Formula	Symmetry	Case	Theory	Result	measured
ordered Zr$_{0.5}$Ti$_{0.5}$N	#123	biaxially strained by -1.2% in the (001) plane	PBE	N(E) within ~0.2 eV of E$_F$ 0.422 states/eV per atom; average Fermi velocity 7.086 10⁵ m/s; elastic strain energy 6.025 meV per atom; mean in-plane normal stress in the tension-positive convention -7.384 GPa	-
MoW$_2$N$_3$	#139	at 4 GPa	PBE	N(E) within ~0.2 eV of E$_F$ 0.308 states/eV per atom	-
WN	#186	at the lattice parameters of NbN	PBE	N(E) within ~0.2 eV of E$_F$ 0.815 states/eV per atom; average Fermi velocity 3.593 10⁵ m/s	-
CoZrH$_3$	#63	FM	rev-vdW-DF2	N(E) within ~0.2 eV of E$_F$ 0.500 states/eV per atom; spin polarization near E$_F$ 0.28 %	-
Fe$_2$IrNi$_5$	#139	at 4 GPa	optB88-vdW	N(E) within ~0.2 eV of E$_F$ 0.883 states/eV per atom; spin polarization near E$_F$ -34.48 %; largest local spin magnetic moment μ$_{spin}$ 2.879 Bohr magnetons	-
Ni2InBi	Immm	-	SCAN	N(E) within ~0.2 eV of E$_F$ 0.612 states/eV per atom; average Fermi velocity 5.149 10⁵ m/s	-
MgCrPCl	R3m	-	PBE+D3(BJ)	N(E) within ~0.2 eV of E$_F$ 0.356 states/eV per atom; average Fermi velocity 2.633 10⁵ m/s; spin polarization near E$_F$ 95.83 %; largest local spin magnetic moment μ$_{spin}$ 3.581 Bohr magnetons	-
ordered Nb$_{0.5}$Ta$_{0.5}$SSe	#156	+3% biaxial strain in (0001), no Poisson relaxation	r2SCAN	N(E) within ~0.2 eV of E$_F$ 0.849 states/eV per atom	-
Nb$_3$Au	#223	-	optB88-vdW	N(E) within ~0.2 eV of E$_F$ 1.404 states/eV per atom	-
L12 LuPt3	Pm-3m	-	PBE	N(E) within ~0.2 eV of E$_F$ 0.703 states/eV per atom; average Fermi velocity 3.852 10⁵ m/s	-
orthorhombic NiGe	#62	biaxially strained by +1% in the (010) plane	PBE	N(E) within ~0.2 eV of E$_F$ 0.337 states/eV per atom; elastic strain energy 1.215 meV per atom; mean in-plane normal stress in the tension-positive convention 1.558 GPa	-
Si$_3$GeSn$_2$	#44	+0.8% axial strain in the [001] direction	SCAN	N(E) within ~0.2 eV of E$_F$ 0.049 states/eV per atom; elastic strain energy 0.549 meV per atom; uniaxial stress (tension positive) 0.711 GPa	-
NiAgAl$_2$	#160	-	PBEsol	N(E) within ~0.2 eV of E$_F$ 0.466 states/eV per atom; average Fermi velocity 5.379 10⁵ m/s	-
bcc Li	-	-	PBEsol	N(E) within ~0.2 eV of E$_F$ 0.481 states/eV per atom; average Fermi velocity 8.371 10⁵ m/s; G$_{VRH}$ 4.33 GPa; VRH-averaged elastic modulus E 11.74 GPa; elastic stiffness c11 14.57 GPa; elastic stiffness c12 13.05 GPa	shear modulus 4.4 GPa (Voigt-Reuss-Hill average of measured elastic constants), Young's modulus 11.4 GPa (β (bcc, A2)), C11 13.42 GPa (bcc, single crystal, 298 K), C12 11.4 GPa (300 K)
MnCo3Ni	R3m	-	r2SCAN	N(E) within ~0.2 eV of E$_F$ 0.702 states/eV per atom; spin polarization near E$_F$ -59.21 %; largest local spin magnetic moment μ$_{spin}$ 3.518 Bohr magnetons	-
BiGaN$_2$	#166	-	PBE	N(E) within ~0.2 eV of E$_F$ 0.068 states/eV per atom	-